Computed values

Task: estimate the MS2 result for LaCoZn (#189) (constrained to the LaIrZn lattice).
Answer: electronic DOS in a window of about ±0.2 eV centered on the Fermi energy 0.753 states/eV per atom

Task: estimate the PBEsol result for Ba$_2$PdTe (#166).
Answer: m$_e$* 0.25 m_e

Q: What does PBEsol give for Nb$_3$HfO$_8$ (#47) (-1% uniaxial deformation along [100])?
A: The atomic volume is 12 Å3/atom.

Task: estimate the HSE06+D3 result for C$_{16}$H$_{28}$CuN$_2$O$_2$ (#15) (-2.25% biaxial strain parallel to (100)).
Answer: total magnetic moment per atom 0.0 μ_B/atom

Q: What does rSCAN give for Pb$_2$LiCuS$_2$F$_2$ (#115) (-3.6% biaxial strain parallel to (001))?
A: The hole conductivity effective mass (directional harmonic mean) is 0.971 m_e, the strain energy per atom is 15.89 meV per atom and the average in-plane stress (σ$_{xx}$ + σ$_{yy}$)/2 (tensile > 0) is -4.207 GPa.

Q: What does SOGGA give for Pb$_3$MgTeSSe$_2$ (#12) (remark: doubtful: it includes the strain energy of another functional's geometry)?
A: The formation enthalpy is -0.6 eV/atom.

Q: What does PBEsol give for Ti2Cu3 (I4/mmm) (-1% biaxial strain in the (001) plane)?
A: The atomic volume is 13 Å3/atom.
Experimentally, unstrained Ti2Cu3 (I4/mmm) has a volume of 13.77 Å³/atom (diffraction).

Q: What does HSE06 give for Nb$_2$MoO$_8$ (#35) (P = 7.5 GPa)?
A: The m$_e$* is 1.35 m_e.

Task: estimate the PBEsol result for Sn$_7$S$_5$Se$_2$ (#166) (constrained to the Pb$_7$S$_5$Se$_2$ lattice).
Answer: calculated band gap 0.0 eV

Task: estimate the PBEsol result for Ta$_6$PtAl (#200).
Answer: compression modulus 219 GPa

Task: estimate the r2SCAN result for ZrCoSi (#62) (+1.5% biaxial strain parallel to (100)).
Answer: first-shell Co bond distance (max.) 2.532 Å and lattice strain Δd/d$_0$ of the (100) planes -0.964 %

Q: What does HSE06 give for RTP (RbTiPO$_5$) (P = 2.5 GPa)?
A: The calculated band gap is 4.9 eV.
As measured, RbTiPO5 (Pna21) at ambient pressure has an optical gap of 3.35 eV (along b, polarized transmission).

Task: estimate the PBEsol result for Ni$_6$BBi$_2$ (#225).
Answer: VRH Poisson's ratio 0.419, v$_L$ (polycrystal) 4.142 km s⁻¹, aggregate shear-wave velocity V$_S$ 1.546 km s⁻¹ and Debye temperature Θ$_D$ from the average sound velocity 223.4 K

Task: estimate the PBEsol result for W$_3$Si$_2$ (#127).
Answer: atomic volume 14 Å3/atom

Q: What does r2SCAN give for K$_2$MoF$_6$ (#164)?
A: The reflectance (589 nm) is 4.913 %, the optical constant n at 589 nm is 1.569 and the imaginary part of the refractive index at 589 nm is 0.001.

Q: What does LAK give for CTe$_2$ (#72) (relaxed from Ibam)?
A: The calculated band gap is 0.2 eV.